Q: What does OFR2 give for 4H-SiC ((10-10) biaxial strain, ε = +1.5%)?
A: The average volume per atom is 10.7 A^3/atom.
In the lab, unstrained SiC (R3m) shows a volume of 10.33 Å³/atom (diffraction).

Task: estimate the DFT-HSE06 result for K2YBiSeS3 [Pm].
Answer: electron band mass 0.40 m₀

Q: What does HSE12 give for Y2ZnGa [Amm2, no. 38]?
A: The density of electronic states g(E) within roughly 0.2 eV on either side of the Fermi level is 0.474 states/eV per atom and the average v_F is 4.390 10⁵ m/s.

Task: estimate the EAM (force field) result for Ni5Cu [P4/mmm].
Answer: lowest Γ-point phonon frequency excluding acoustic modes (imaginary reported as negative) 107.1 1/cm